InAlSiGeO<sub>7</sub> [P1, no. 1] by r2SCAN → V/N 11.1 Å^3/atom
B1 zirconium carbide by rSCAN → V/N 13.0 Å^3/atom; vs observed: volume = 12.98 Å³/atom (298 K, diffraction)